1. Cr1 Mo1 Ni6 (Pmm2, No. 25), superlattice period 1 + 1: r²SCAN net magnetization 0.33 μ_B/atom
2. Mo1 S2, sheet, bilayer, parallel stacking, S over Mo: WC (remark: doubtful) IP 5.46 eV
3. S2 Sn1, sheet, 2L, θ = 180°, S atop Sn: HSEsol calculated band-gap energy 2.18 eV
4. Bi1 Sb1 Se3, sheet, 2L, θ = 0°, Se aligned over a deeper Se atom: PBE+D3(BJ) interlayer binding energy of the bilayer 0.402 J/m2
5. Cd2 Mg1 Se4 Zn1 (Pm, No. 6), superlattice period 1 + 1: PBE+D3 (remark: doubtful: it includes the strain energy of another functional's geometry) formation energy per atom -0.78 eV per atom
6. As1 Mg3 Sb1 (P2/m, No. 10), superlattice period 1 + 1: GGA-PBEsol conduction-band effective mass 0.23 m_e
7. Cd1 Hg1 Se2 Te2 Zn2 (Pc, No. 7), superlattice period 2 + 2: r²SCAN conduction-band effective mass 0.07 m_e
8. Ge2 Si2 W1 Zr1 (Amm2, No. 38): r2SCAN+SOC (remark: doubtful: it includes the strain energy of another functional's geometry) formation energy per atom -0.14 eV per atom
9. As1 Sb1 Se2 Te1, sheet, 2L, θ = 180°, Se atop As: PBE+D3(BJ) interlayer binding energy of the bilayer 0.407 J/m2
10. Ca1 In2 (Fd$\bar{3}$m, No. 227): r²SCAN mass per unit volume 5.542 g/cm^3, average nearest-neighbor distance 3.233 Å, lattice parameter a 8.647 Å, average distance from In to its 6 nearest neighbors 3.057 Å
11. Pt1 Se2, sheet: SCAN electron affinity (EA) 4.29 eV
12. Co1 Cu1 Ge2 Ni1 (Pm, No. 6), superlattice period 2 + 2: SevenNet-l3i5 (machine-learned potential) volume 13.0 A^3/atom
13. HfTiCN (Pm), 2 + 2 superlattice: PET-OMat-S (machine-learned potential) formation energy per atom -1.37 eV per atom
14. Bi2 Se1 Te2, sheet: HSE06@PBE calculated band-gap energy 1.55 eV
15. bcc Fe (Im$\bar{3}$m, No. 229): GGA-PBEsol volume 10.8 A^3/atom [experiment: volume 11.77 Å³/atom (300 K, diffraction)]
16. Ge1 I2 La1 Lu1, sheet, bilayer, parallel stacking, I over Lu: HSE (remark: doubtful: the run may have ended in a false, metastable or unconverged electronic or spin state) electron affinity (EA) 4.15 eV
17. Pb2GeSn (P-4m2): revTPSS volume 35.4 A^3/atom
18. Ge1 Hf1 O8 Si1 Sn1 (Cmm2, No. 35), superlattice period 1 + 1: GW (G0W0 from PBE) calculated band-gap energy 4.06 eV
19. Zn4S2TeSe (I-42m): PET-OMAD-S (machine-learned potential) modulus of rigidity (Hill average) 29.13 GPa, Hill-averaged Young's modulus 75.83 GPa, elastic stiffness constant C$_{11}$ 88.55 GPa, elastic stiffness constant C$_{12}$ 53.82 GPa, elastic stiffness constant C$_{13}$ 50.38 GPa, elastic stiffness constant C$_{33}$ 87.88 GPa
20. calcite-type FeCO$_3$: HSE maximum site-projected spin moment 3.704 Bohr magnetons [experiment: ordered moment 5 μB (calcite type, for Fe, neutron diffraction)]
21. As2 P1 Pd4 Sb1 Sr2 (P4mm, No. 99), superlattice period 1 + 1: GGA-PBEsol electronic density of states near the Fermi level (within about 0.4 eV) 0.451 states/eV per atom
22. Ir1 Nb2 Pt1 W4 (Pm, No. 6): r²SCAN formation energy per atom -0.14 eV per atom
23. rhombohedral BiAlO3 (R3c): GGA-PBE formation energy per atom -2.08 eV per atom
24. Mo1 Re1 S2 Se1 Te1 (Pm, No. 6), superlattice period 2 + 2: DFT-LDA electronic density of states near the Fermi level (within about 0.4 eV) 0.417 states/eV per atom